Computed values

Within DFT (LDA), layered hexagonal (held flat) AlN with Be on 4.17% of the cation sites and Ge on 4.17% of the cation sites (stress-free, one quasi-random Al44Be2Ge2N48 cell) (remark: not checked against measurements) is found to have an a of 3.258 angstrom and a cell length c of 4.135 angstrom.

Within DFT-r2SCAN, polar orthorhombic (Pca21) Hf0.5Zr0.5O2 with Ba on 3.12% of the cation sites and Ta on 6.25% of the cation sites (stress-free, one quasi-random Zr15Hf14Ta2BaO64 cell) (remark: not checked against measurements) is found to have an a of 5.287 angstrom, a unit-cell parameter b of 5.069 angstrom and a cell length c of 5.099 angstrom.

NaCl-type MgO with 4 Zn substituted for Mg per 16 formula units (one quasi-random cell, stress-free, space group Fmm2, pseudocubic axes a ≤ b ≤ c) was studied in DFT-PBEsol (remark: not checked against measurements), where its lattice constant a equals 4.225 angstrom, its b lattice parameter equals 4.225 angstrom, its unit-cell dimension c equals 4.225 angstrom and its cell volume per formula unit equals 18.85 Å3.

NaCl-type SrO with 4 Mg substituted for Sr per 16 formula units (one special quasirandom structure, stress-free, space group P1, pseudo-cubic axes ordered a ≤ b ≤ c) was studied in r²SCAN+rVV10 (remark: not checked against measurements), where its lattice constant a equals 4.938 angstrom, its b lattice parameter equals 4.966 angstrom, its unit-cell dimension c equals 5.044 angstrom, its cell volume per formula unit equals 30.92 Å3 and its max(abs(α − 90°), abs(β − 90°), abs(γ − 90°)) equals 0.5 °.

Ti2AlN (space group P6_3/mmc) (hexagonal MAX phase) was studied in DFT-PBEsol, where its lattice constant a equals 2.964 angstrom and its cell length c equals 13.541 angstrom. Measurements on it find a = 2.989, c = 13.615 Å (powder, XRD).

Within DFT-PBEsol, GaN, layered hexagonal, buckling suppressed by constraint, cation-site dopants Ca (8.33%) and Ti (8.33%) (pinned to the wurtzite polymorph's (0001) surface mesh, biaxial in-plane strain of +2%, cation disorder from a single Ga40Ca4Ti4N48 SQS) (remark: not checked against measurements) is found to have an a of 3.307 angstrom and a cell length c of 4.779 angstrom.

Within r²SCAN+rVV10, the 8-formula-unit CaTiO3 perovskite supercell with 4 Pb substituted for Ca (one special quasirandom structure relaxed to zero stress, space group P42mc, pseudocubic a ≤ b ≤ c) (remark: not checked against measurements; functionals give different forms of the perovskite cell; one mode may be slightly unstable) is found to have a lattice constant a of 3.815 angstrom, a b lattice parameter of 3.815 angstrom, a unit-cell dimension c of 4.169 angstrom and a cell volume per formula unit of 60.68 Å3.

Within DFT-PBEsol, layered hexagonal (held flat) Al0.67Sc0.33N with C on 4.17% of the anion sites and O on 4.17% of the anion sites (σ = 0, single SQS configuration, Al32Sc16C2N44O2) (remark: not checked against measurements) is found to have an a of 3.429 angstrom and a cell length c of 4.312 angstrom.

Within DFT-r2SCAN, layered hexagonal (held flat) GaN with Li on 4.17% of the cation sites and Si on 8.33% of the cation sites (stress-free, one quasi-random Ga42Si4Li2N48 cell) (remark: not checked against measurements) is found to have an a of 3.287 angstrom and a cell length c of 4.681 angstrom.

a rutile-based superlattice of TiO2 and SnO2 layered parallel to the (101) plane (1 cation layers alternating with 3, unstressed Pc phase, parent rutile axes) was studied in DFT (LDA) (remark: not checked against measurements), where its lattice constant a equals 4.676 angstrom, its b lattice parameter equals 4.690 angstrom, its unit-cell dimension c equals 3.132 angstrom, its cell volume per formula unit equals 34.34 Å3 and its max(abs(α − 90°), abs(β − 90°), abs(γ − 90°)) equals 0.1 °.

Within DFT-PBEsol, Ruddlesden-Popper Sr5Ti4O13 with 2 Sn for Ti in 2 formula units (lowest arrangement found, stress-free, space group Cc, the ideal Ruddlesden-Popper cell's axes a ≤ b) (remark: not checked against measurements) is found to have a lattice constant a of 3.918 angstrom, a b lattice parameter of 3.918 angstrom, a unit-cell dimension c of 36.190 angstrom, a cell volume per formula unit of 277.79 Å3, a mean interoctahedral B–X–B bond angle of 169.9 ° and a max(abs(α − 90°), abs(β − 90°), abs(γ − 90°)) of 0.1 °.

Within DFT-r2SCAN, GaN in the NaCl (B1) structure containing 16.7% zinc and 16.7% tin on the metal sites (σ = 0, single SQS configuration, Ga32Zn8Sn8N48) (remark: not checked against measurements) is found to have an a of 4.319 angstrom.

planar-constrained hexagonal h-ZnS with 25% of the cations replaced by Mg (σ = 0, single SQS configuration, Zn36Mg12S48) was studied in r²SCAN+rVV10 (remark: not checked against measurements), where its a equals 4.028 angstrom and its cell length c equals 5.631 angstrom.

Within DFT-PBEsol, ZnO (space group P63mc) (wurtzite structure, under a constant hydrostatic pressure of 8 GPa) is found to have a lattice constant a of 3.178 angstrom and a cell length c of 5.131 angstrom.

Within DFT-PBEsol, Sr-doped, O-deficient Pca2_1 HfO2 with Sr on 3.12% of cation sites and O vacancies on 1.56% (charge-compensating) plus 1.56% (uncompensated) of the O sites (σ = 0, single SQS configuration, Hf31SrO62) (remark: not checked against measurements) is found to have an a of 5.235 angstrom, a unit-cell parameter b of 5.018 angstrom and a cell length c of 5.059 angstrom.

layered hexagonal (held flat) AlN with Ca on 8.33% of the cation sites and Ti on 8.33% of the cation sites (clamped to the wurtzite phase's (0001) plane at +2% biaxial strain, one quasi-random Al40Ca4Ti4N48 cell) was studied in DFT-r2SCAN (remark: not checked against measurements), where its a equals 3.248 angstrom and its cell length c equals 4.387 angstrom.

Within DFT-PBEsol, GaN, layered hexagonal, buckling suppressed by constraint, cation-site dopants Mg (8.33%) and Zr (8.33%) (pinned to the wurtzite polymorph's (0001) surface mesh, biaxial in-plane strain of 0%, cation disorder from a single Ga40Mg4Zr4N48 SQS) (remark: not checked against measurements) is found to have an a of 3.237 angstrom and a cell length c of 4.978 angstrom.

perovskite CaTiO3:Ba,Zr (4 Ba_Ca + 4 Zr_Ti per 8 f.u.) (one special quasirandom structure, stress-free, space group P1, pseudo-cubic axes ordered a ≤ b ≤ c) was studied in r²SCAN+rVV10 (remark: not checked against measurements), where its lattice constant a equals 3.981 angstrom, its b lattice parameter equals 4.014 angstrom, its unit-cell dimension c equals 4.083 angstrom and its cell volume per formula unit equals 65.25 Å3.

layered hexagonal (held flat) Al0.75Sc0.25N with Si on 4.17% of the cation sites and C on 4.17% of the anion sites (stress-free, one quasi-random Al34Sc12Si2C2N46 cell) was studied in DFT (LDA) (remark: not checked against measurements), where its a equals 3.370 angstrom and its cell length c equals 4.216 angstrom.

Within r²SCAN+rVV10, planar-constrained hexagonal h-ZnO with 25% of the cations replaced by Be (pinned to the wurtzite polymorph's (0001) surface mesh, biaxial in-plane strain of +3%, cation disorder from a single Zn36Be12O48 SQS) (remark: not checked against measurements) is found to have an a of 3.181 angstrom and a cell length c of 4.703 angstrom.

Within DFT (LDA), perovskite BaTiO3:Sr,Hf (2 Sr_Ba + 2 Hf_Ti per 8 f.u.) (SG Cm, 1 SQS, stress = 0, pseudocubic a ≤ b ≤ c) (remark: not checked against measurements) is found to have a lattice constant a of 3.961 angstrom, a b lattice parameter of 3.961 angstrom, a unit-cell dimension c of 4.027 angstrom, a cell volume per formula unit of 63.20 Å3, a mean interoctahedral B–X–B bond angle of 173.7 ° and a max(abs(α − 90°), abs(β − 90°), abs(γ − 90°)) of 0.2 °.

Within DFT (LDA), rock salt ZnO with Al on 4.17% of the cation sites and compensating vacancies on 2.08% of the cation sites (stress-free, one quasi-random Zn45Al2O48 cell) is found to have an a of 4.202 angstrom.

AlN:Ti,C (rock salt, Ti cation fraction 8.33%, C anion fraction 8.33%) (σ = 0, single SQS configuration, Al44Ti4C4N44) was studied in DFT-r2SCAN (remark: not checked against measurements), where its a equals 4.077 angstrom.

LaLuO3 (perovskite) ((111) film at 0% biaxial strain, space group Pnma, pseudocubic axes a ≤ b ≤ c) was studied in DFT-PBEsol (remark: not checked against measurements), where its lattice constant a equals 4.116 angstrom, its b lattice parameter equals 4.116 angstrom, its unit-cell dimension c equals 4.159 angstrom, its cell volume per formula unit equals 70.47 Å3, its mean interoctahedral B–X–B bond angle equals 142.5 ° and its max(abs(α − 90°), abs(β − 90°), abs(γ − 90°)) equals 0.6 °.

Within r²SCAN+rVV10, perovskite BaTiO3:Sr,Hf (1 Sr_Ba + 1 Hf_Ti per 8 f.u.) (one special quasirandom structure relaxed to zero stress, space group R3m, pseudocubic a ≤ b ≤ c) (remark: not checked against measurements) is found to have a lattice constant a of 4.016 angstrom, a b lattice parameter of 4.016 angstrom, a unit-cell dimension c of 4.016 angstrom, a cell volume per formula unit of 64.78 Å3, a mean interoctahedral B–X–B bond angle of 173.1 ° and a max(abs(α − 90°), abs(β − 90°), abs(γ − 90°)) of 0.2 °.

Within DFT-PBEsol, AlN in the NaCl (B1) structure containing 16.7% magnesium and 16.7% germanium on the metal sites (σ = 0, single SQS configuration, Al32Mg8Ge8N48) (remark: not checked against measurements) is found to have an a of 4.109 angstrom.

Within DFT (LDA), GaN, layered hexagonal, buckling suppressed by constraint, cation-site dopants Mg (8.33%) and Hf (8.33%) (pinned to the wurtzite polymorph's (0001) surface mesh, biaxial in-plane strain of +2%, cation disorder from a single Ga40Mg4Hf4N48 SQS) (remark: not checked against measurements) is found to have an a of 3.267 angstrom and a cell length c of 4.754 angstrom.

Al0.67Sc0.33N:Hf,C (rock salt, Hf cation fraction 2.08%, C anion fraction 2.08%) (σ = 0, single SQS configuration, Al31Sc16HfCN47) was studied in r²SCAN+rVV10 (remark: not checked against measurements), where its a equals 4.231 angstrom.

Within r²SCAN+rVV10, GaN, layered hexagonal, buckling suppressed by constraint, cation-site dopants Be (4.17%) and Sn (4.17%) (σ = 0, single SQS configuration, Ga44Be2Sn2N48) (remark: not checked against measurements) is found to have an a of 3.292 angstrom and a cell length c of 4.757 angstrom.

Within DFT-r2SCAN, cation-codoped polar orthorhombic Hf0.5Zr0.5O2 containing Y (3.12% of cation sites) and P (3.12% of cation sites) (σ = 0, single SQS configuration, Hf15Zr15YPO64) (remark: not checked against measurements) is found to have an a of 5.284 angstrom, a unit-cell parameter b of 5.058 angstrom and a cell length c of 5.099 angstrom.

zinc blende AlN with As on 2.08% of the anion sites (unstrained Al48N47As supercell) was studied in DFT-r2SCAN (remark: not checked against measurements), where its a equals 4.396 angstrom.

Within r²SCAN+rVV10, Cd-substituted wurtzite ZnO (8.33% cation-site substitution) ((0001)-oriented film at -1% biaxial strain, single Zn44Cd4O48 special quasirandom structure) (remark: not checked against measurements) is found to have an a of 3.224 angstrom and a cell length c of 5.290 angstrom.